| Compound | Symmetry | Case | experimental value | Method | Remark | Result |
|---|---|---|---|---|---|---|
| Hf$_2$Zr$_2$Se$_4$STe$_3$ | Pm, monoclinic | - | - | optPBE-vdW | - | volume 28.5 Å³ per atom |
| Ti$_5$MoCo$_4$ | P4/mmm, tetragonal | ε$_{biax}$ = -0.75% in the (110) plane | - | HSE06 | - | volume 13.3 Å³ per atom |
| Na$_2$GeN$_2$ | I4/mmm, tetragonal | - | - | r2SCAN | without LO-TO splitting | highest zone-center phonon frequency 979 cm⁻¹ |
| Ba$_2$GaVO$_6$ | Fm$\bar{3}$m, cubic | - | - | mBEEF | doubtful | hole mass (harmonic mean over directions) 1.388 m_e |
| NaHf2N3 | P-3m1 | - | - | vdW-DF3-opt2 | without LO-TO splitting | highest zone-center phonon frequency 634 cm⁻¹ |
| VF$_5$ | Cc, monoclinic | - | - | r2SCAN+D3(BJ) | doubtful: two programs disagree under rVV10 | lattice constant a 7.429 Å; lattice constant c 7.742 Å; shortest distance from F to its first shell of neighbours 1.696 Å |
| Al$_4$GaN$_4$As | Imm2, orthorhombic | - | - | vdW-DF-cx | doubtful: it includes the strain energy of another functional's geometry | formation energy -1.03 eV per atom |
| V$_4$MnOs$_5$ | Amm2, orthorhombic | - | - | PBEsol | - | volume 13.2 Å³ per atom |
| CsKLi$_4$AsP | Pmm2, orthorhombic | - | - | r2SCAN+rVV10 | - | volume 24.1 Å³ per atom |
| TaIrSi | F$\bar{4}$3m, cubic | - | - | PBEsol | - | hole mass (harmonic mean over directions) 0.685 m_e; shear modulus (Hill average) 90.11 GPa; Young's modulus (Hill average) 239.1 GPa; elastic constant C11 317.9 GPa; elastic constant C12 186.0 GPa |
| Mo3SnS7Te | P3m1 | +0.5% uniaxial strain along [1-100] | - | r2SCAN+D3(BJ) | - | volume 19.9 Å³ per atom |
| HfTaPtSe6 | P3m1 | - | - | rVV10 | - | formation energy -0.76 eV per atom |
| Al$_2$Ga$_2$SnAs$_2$Se | C2, monoclinic | - | - | r2SCAN | - | highest zone-centre vibration of the computed cell 352.5 cm⁻¹; energy of mixing from Ga4SnAs2Se and Al4SnAs2Se in the I-42m structure -1.086 meV/atom |
| Ga$_5$C$_3$N | P6$_3$mc, hexagonal | - | - | M11-L | - | calculated band gap 0.74 eV |
| CaMgTl$_2$BrCl$_5$ | P1, triclinic | at 3 GPa | - | PBEsol | without LO-TO splitting | highest zone-center phonon frequency 336 cm⁻¹ |
| Mo$_3$S$_3$SeTe$_2$ | Cm, monoclinic | - | - | r2SCAN | doubtful: it includes the strain energy of another functional's geometry | formation energy -0.70 eV per atom |
| Al$_5$N$_2$As$_2$Sb | R3m, rhombohedral | - | - | r2SCAN+SOC | doubtful | density of states within about 0.2 eV of the Fermi level 0.062 states/eV per atom |
| CaZnAl2 | R-3m | - | - | HSE06 | - | elastic Debye temperature 382.1 K |
| Ca$_2$HgF$_6$ | Immm, orthorhombic | (001) plane strained biaxially by +2.4%, remaining dimensions unchanged | - | r2SCAN | - | energy relative to the unstrained cell 9.720 meV/atom; mean in-plane stress, positive in tension 4.452 GPa |
| Ag$_2$Al$_2$SSe$_3$ | C2, monoclinic | uniaxial [100] strain of +1.2% | - | HSE06 | - | calculated smallest direct gap 2.487 eV |
| Zn$_3$Se$_2$Te | Imm2, orthorhombic | (001) plane strained biaxially by +3%, remaining dimensions unchanged | - | MS2 | - | calculated band gap 1.18 eV |
| Pt$_3$Au$_2$Cu | P$\bar{3}$m1, trigonal | uniaxial [1$\bar{1}$00] strain of -1.5% | - | HSE06 | - | lowest optical phonon at the zone centre (negative if imaginary) 28.79 cm⁻¹ |
| SrMg$_2$F$_6$ | P$\bar{3}$1m, trigonal | - | - | LDA | - | static dielectric constant 6.2 |
| Mg$_2$PtPd | P4/mmm, tetragonal | - | - | TM | - | density of states within about 0.2 eV of the Fermi level 0.218 states/eV per atom; mean Fermi velocity 11.01 10⁵ m/s |
| InP | - | (110) plane strained biaxially by +2%, remaining dimensions unchanged | unstrained InP (zinc blende (B3), F-43m): highest zone-centre phonon = 306.9 cm⁻¹ (confocal micro-Raman) | HSE06 | without LO-TO splitting | highest zone-center phonon frequency 287 cm⁻¹ |
| ZrVRu$_2$ | Fm$\bar{3}$m, cubic | - | - | r2SCAN | - | resistivity at 300 K 63.4 μΩ cm |
| RhPd | P$\bar{6}$m2, hexagonal | - | - | r2SCAN | doubtful: a missing or small moment may come from starting with too little spin, or none | resistivity from phonons at 300 K (in the basal plane) 24.65 μΩ cm; resistivity from phonons at 300 K (along c) 21.23 μΩ cm; electron-phonon coupling constant λ 0.764; electrons' mean free path at 300 K 2.506 nm |
| Rb$_2$LiBi | Cmcm, orthorhombic | - | - | PBEsol | - | mean electron effective mass 0.10 electron masses |
| Ca$_3$BeN$_2$O | P4/mmm, tetragonal | - | - | PBEsol | - | elastic constant C13 48.67 GPa; elastic constant C33 225.1 GPa; elastic constant C44 27.30 GPa; Poisson's ratio (Hill average) 0.283; longitudinal speed of sound in a polycrystal 7.485 km/s; transverse speed of sound in a polycrystal 4.118 km/s |
| Ba2CaZnO4 | Cmmm | - | - | LDA | - | highest zone-centre vibration of the computed cell 485.8 cm⁻¹ |
| LiZrPtIn | F$\bar{4}$3m, cubic | - | - | rSCAN | - | volume 17.2 Å³ per atom |
| Be$_2$Cd$_2$Se$_3$Te | Pm, monoclinic | - | - | r2SCAN | - | formation energy -0.59 eV per atom |